| Compound | Symmetry | Case | Functional | Remark | Result | measured |
|---|---|---|---|---|---|---|
| Ta<sub>2</sub>Cr<sub>3</sub>CN<sub>4</sub> | Amm2 | - | PET-OMat-S (machine-learned potential) | - | B<sub>0</sub> 297 GPa | - |
| CdHg<sub>2</sub>Zn<sub>3</sub>Te<sub>6</sub> | Cm | - | GGA-PBEsol | - | mean atomic volume 31.1 Å^3/atom | - |
| Na<sub>2</sub>Cr<sub>6</sub>O<sub>13</sub> | C2/m | - | PBE+U | - | highest spin magnetic moment among all atomic sites 2.610 μB | - |
| NaLaZr<sub>2</sub>O<sub>6</sub> | Imm2 | biaxial ε<sub>∥</sub> = +1.2%, (001) plane | SevenNet-0 (machine-learned potential) | without LO-TO splitting | highest phonon wavenumber at q = 0 (without LO–TO splitting) 737 cm⁻¹ | - |
| ordered W<sub>0.25</sub>Mo<sub>0.75</sub>O<sub>3</sub> | - | free-standing 2D crystal, strained -2% along both in-plane axes | GLLB-SC | - | hole effective mass (harmonic mean over directions) 1.250 m_0 | - |
| Pt<sub>2</sub>Ni<sub>2</sub>SiGe<sub>3</sub> | Pm | - | PET-OMat-S (machine-learned potential) | - | E<sub>form</sub> -0.42 eV atom⁻¹ | - |
| lonsdaleite (carbon) | - | under 8 GPa | GGA-PBEsol | - | mean atomic volume 5.5 Å^3/atom | C (P63/mmc) at ambient pressure: volume 5.66 Å³/atom (diffraction) |
| ordered Sc<sub>0.5</sub>Al<sub>0.5</sub>N | P3m1 | - | GGA-PBE | - | lowest Γ-point phonon frequency excluding acoustic modes (imaginary reported as negative) 201.9 cm⁻¹; orientationally averaged electronic relative permittivity ε<sub>r</sub>,∞ 5.877 | - |
| MnFeNi6 | P4/mmm | +2.4% biaxial strain in the (001) plane | MEAM (force field) | - | energy difference ΔE with respect to the unstrained lattice 8.388 meV per atom; average in-plane stress (σ<sub>xx</sub> + σ<sub>yy</sub>)/2 (tensile > 0) 4.867 GPa | - |
| SnSi<sub>2</sub>O<sub>6</sub> | C2 | - | GGA-PBE | - | shortest Sn–neighbor distance in the first coordination shell 1.952 Å; maximum first-shell Sn–neighbour separation r<sub>max</sub> 1.953 Å | - |
| hexagonal gallium phosphide | - | - | PBEsol+D3(BJ) | - | mean atomic volume 20.1 Å^3/atom | GaP (F-43m): volume 20.24 Å³/atom (diffraction) |
| anatase TiO2 | I41/amd | - | PET-OMAD-S (machine-learned potential) | - | mean atomic volume 11.3 Å^3/atom | volume 11.35 Å³/atom (298 K, diffraction) |
| Fe<sub>2</sub>PtNi | Pmm2 | biaxial ε<sub>∥</sub> = -1%, (010) plane | r²SCAN | - | magnetization M 1.73 Bohr magnetons per atom | - |
| KTiOSe | Pmm2 | biaxial ε<sub>∥</sub> = +1.5%, (100) plane | GGA-PBE | - | density of states N(E) averaged over approximately E<sub>F</sub> ± 0.2 eV 0.519 states/eV per atom; mean magnitude of the group velocity on the Fermi surface 1.940 10⁵ m/s; spin polarisation of the electronic states near the Fermi level 96.76 %; highest spin magnetic moment among all atomic sites 0.816 μB | - |
| STO | P4mm | - | GLLB-SC | doubtful | hole effective mass (harmonic mean over directions) 1.312 m_0 | - |
| AuIn | P3m1 | - | WC | - | density of states N(E) averaged over approximately E<sub>F</sub> ± 0.4 eV 0.344 states/eV per atom | - |
| ordered Ga<sub>0.5</sub>Al<sub>0.5</sub>As | P3m1 | biaxial ε<sub>∥</sub> = -2%, (0001) plane | GGA-PBEsol | - | lattice parameter along the a axis 3.931 Å; lattice parameter c 6.664 Å; ρ<sub>calc</sub> 4.591 g cm⁻³; mean distance to the closest neighbouring atom 2.430 Å; shortest Ga–neighbor distance in the first coordination shell 2.433 Å; maximum first-shell Ga–neighbour separation r<sub>max</sub> 2.463 Å | - |
| ZrTi2VSi4 | Pmmm | +4.5% shear strain between [100] and [010] | GGA-PBE | - | density of states N(E) averaged over approximately E<sub>F</sub> ± 0.2 eV 0.574 states/eV per atom | - |
| ordered Mo<sub>0.5</sub>W<sub>0.5</sub>S<sub>2</sub> | P-6m2 | - | PBE+D3(BJ) | - | mean atomic volume 17.3 Å^3/atom | - |
| K<sub>3</sub>B<sub>2</sub>Nb<sub>3</sub>O<sub>12</sub> | P31m | - | SevenNet-l3i5 (machine-learned potential) | - | mean atomic volume 13.9 Å^3/atom | volume 13.16 Å³/atom (diffraction) |
| RbOs<sub>2</sub>O<sub>6</sub> beta-pyrochlore | - | cell parameters taken from KOs<sub>2</sub>O<sub>6</sub> | GGA-PBEsol | - | mean distance to the closest neighbouring atom 2.032 Å; Rb-site bond length averaged over the 6 nearest neighbours 3.122 Å | - |
| ordered Sc<sub>0.8</sub>Ga<sub>0.2</sub>N | I4/mmm | - | PET-OMAD-S (machine-learned potential) | - | lowest Γ-point phonon frequency excluding acoustic modes (imaginary reported as negative) 53.23 cm⁻¹ | - |
| CuGeSb2Te5 | P3m1 | - | PET-OMat-S (machine-learned potential) | doubtful: it includes the strain energy of another functional's geometry | E<sub>form</sub> -0.07 eV atom⁻¹ | - |
| Mg<sub>2</sub>GeSe<sub>6</sub>S | - | free-standing 2D crystal | GGA-PBE | - | E<sub>form</sub> -0.46 eV atom⁻¹ | - |
| InHF<sub>2</sub> | P4/mmm | biaxial ε<sub>∥</sub> = -1.5%, (001) plane | PET-OMAD-S (machine-learned potential) | - | mean atomic volume 15.9 Å^3/atom | - |
| manganese disulfide | Fd-3m | - | GGA-PBE | - | second-order elastic constant C<sub>44</sub> 25.20 GPa; highest spin magnetic moment among all atomic sites 2.756 μB | MnS2 (Pa-3): ordered moment 5 μB (for Mn, 4.2 K) |
| VMoN2 | R-3m | - | GGA-PBE | - | density of states N(E) averaged over approximately E<sub>F</sub> ± 0.2 eV 0.818 states/eV per atom; mean magnitude of the group velocity on the Fermi surface 3.937 10⁵ m/s | - |
| InBSH<sub>4</sub> | F-43m | - | GGA-PBEsol | - | E<sub>form</sub> 0.16 eV atom⁻¹ | - |
| Cu<sub>2</sub>Ag<sub>5</sub>In<sub>3</sub> | Pm | under 3 GPa | r²SCAN | - | density of states N(E) averaged over approximately E<sub>F</sub> ± 0.2 eV 0.295 states/eV per atom | - |
| rocksalt vanadium nitride | Fm-3m | - | LDA | - | second-order elastic constant C<sub>44</sub> 133.8 GPa; polycrystalline Poisson's ratio ν (Hill average) 0.282; longitudinal wave speed c<sub>L</sub> in a polycrystal 9.587 km s⁻¹; shear sound speed (polycrystalline) 5.280 km s⁻¹; Debye temperature (elastic) 864.2 K | Debye temperature 420 K (calorimetric); VN (Fm-3m): Poisson's ratio 0.256 (film, VRH average of measured elastic constants); VN (cubic, Fm-3m): C44 132 GPa (epitaxial single-crystal film on MgO(001), 2.6 um thick, SAW velocity directional variation) |
| ReW<sub>2</sub>S<sub>3</sub>Se<sub>3</sub> | - | free-standing 2D crystal | GGA-PBEsol | - | density of states N(E) averaged over approximately E<sub>F</sub> ± 0.2 eV 0.705 states/eV per atom | - |
| MnN | P63mc | +1% biaxial strain in the (0001) plane | CHGNet 0.3.0 (machine-learned potential) | - | mean atomic volume 9.9 Å^3/atom | - |